1. Hf5CN4 (space group R-3m): RPBE volume 12.2 Å3/atom
2. cubic lanthanum scandate: GGA-PBEsol volume 13.1 Å3/atom [expt.: LaScO3 (Pnma): volume = 13.31 Å³/atom (diffraction)]
3. LiAg7 (space group Fm-3m): RPBE volume 18.3 Å3/atom
4. gamma-lithium phosphate, biaxial ε_∥ = -1%, (001) plane: MACE-MPA-0 (machine-learned potential) volume 10.2 Å3/atom [expt.: unstrained Li3PO4 (Pnma): volume = 9.93 Å³/atom (diffraction)]
5. NbTaP2 (space group P-6m2), -2% uniaxial strain along [1-100]: GGA-PBE volume 15.8 Å3/atom
6. BaPbZr2O6 (space group Pmm2), biaxial ε_∥ = +3%, (001) plane: r²SCAN volume 15.4 Å3/atom
7. SnSi3Ge4 (space group I212121): GFN1-xTB (tight binding) volume 24.1 Å3/atom
8. RuPdSi4 (space group R-3m): GGA-PBEsol volume 15.3 Å3/atom
9. α-Ti3C2Si: GGA-PBEsol volume 11.8 Å3/atom [expt.: volume = 12.06 Å³/atom (diffraction)]
10. HgTe (mercury telluride) (space group P3_221): r²SCAN volume 32.8 Å3/atom [expt.: HgTe (F-43m): volume = 33.50 Å³/atom (diffraction)]
11. Li8GeO6 (space group P6_3cm), +1% axial strain in the [1-100] direction: PET-OMat-S (machine-learned potential) volume 9.6 Å3/atom [expt.: unstrained Li8GeO6 (P63cm): volume = 9.37 Å³/atom (diffraction)]
12. Fe7Ni (space group Im-3m), -0.8% biaxial strain in the (111) plane: CHGNet 0.3.0 (machine-learned potential) volume 11.4 Å3/atom
13. SnGeO4 (space group Cmmm), +3% uniaxial strain along [001]: GGA-PBE volume 11.2 Å3/atom
14. Hf3Zr5N8 (space group P3m1): DFT-LDA volume 11.4 Å3/atom
15. Zr4Ti2NbMoSi8 (space group Cm), -1.6% axial strain in the [010] direction: GGA-PBE volume 16.2 Å3/atom
16. YInGa2O6 (space group Cm), -2.4% axial strain in the [100] direction: GGA-PBE volume 12.6 Å3/atom
17. HfTi3N4 (space group C2/m), biaxial ε_∥ = -1.2%, (100) plane: SevenNet-0 (machine-learned potential) volume 10.1 Å3/atom
18. Co7Cu3 (space group Amm2): GGA-PBEsol volume 10.6 Å3/atom
19. GeSi5 (space group Cmc21): GGA-PBE volume 22.5 Å3/atom
20. Ge2Si3C3Sn2 (space group P3m1): vdW-DF-C09 volume 16.5 Å3/atom
21. Al4Ga2PNAs4 (space group C222): GFN1-xTB (tight binding) volume 20.2 Å3/atom
22. In3AlP4 (space group I-42m): RPBE volume 25.7 Å3/atom
23. SrCa2F6 (space group I4/mmm): GGA-PBEsol volume 14.2 Å3/atom
24. GeZr3O8 (space group I4/mmm): MACE-MPA-0 (machine-learned potential) volume 11.0 Å3/atom [expt.: GeZr3O8 (I-42m): volume = 10.91 Å³/atom (diffraction)]
25. PbZr3O4F6 (space group Fm-3m), biaxial ε_∥ = +1.5%, (001) plane: CHGNet 0.3.0 (machine-learned potential) volume 12.3 Å3/atom
26. SrAgAs (space group P63/mmc): GGA-PBE volume 25.8 Å3/atom [expt.: volume = 24.55 Å³/atom (diffraction)]
27. wurtzite cadmium telluride (space group P6_3mc), at 0.5 GPa: Stillinger-Weber (force field) volume 33.6 Å3/atom [expt.: CdTe (F-43m) at ambient pressure: volume = 34.01 Å³/atom (diffraction)]
28. InGaAl3Sb5 (space group Imm2): GGA-PBEsol volume 30.2 Å3/atom
29. Pt (platinum): GGA-PBE volume 15.6 Å3/atom [expt.: volume = 15.09 Å³/atom (diffraction)]
30. Mn2IrCoGe2 (space group P-6m2): PET-OMat-S (machine-learned potential) volume 13.6 Å3/atom
31. SiO2 (silica) (space group P6_222), +1% axial strain in the [0001] direction: Vashishta (force field) volume 13.4 Å3/atom [expt.: unstrained SiO2 (P6222): volume = 13.23 Å³/atom (diffraction)]
32. MgCdZn2O4 (space group Pm): PET-OMat-S (machine-learned potential) volume 13.4 Å3/atom